Calculated properties

Compound	Symmetry	System	Functional	Remark	Result	experimental value
CuGeO3	P21/c	(010) surface, 10.1 Å film	HSE06	doubtful: two programs disagree under PBEsol	calculated energy band gap 3.2 eV	bulk CuGeO3 (orthorhombic chain germanate, Pmma): band gap = 3.5 eV (optical absorption)
Fe5B2	Cmmm	(100) surface, 4.3 Å film	HSE06	-	WF 3.8 eV	-
Ti₃Nb₂Al₂	R3̄m	-	r²SCAN+rVV10	doubtful: it includes the strain energy of another functional's geometry	formation enthalpy -0.3 eV atom⁻¹	-
Ta₈VCrC₈	P4/m	-	PET-OMat-S (machine-learned potential)	-	V/N 12 A^3/atom	-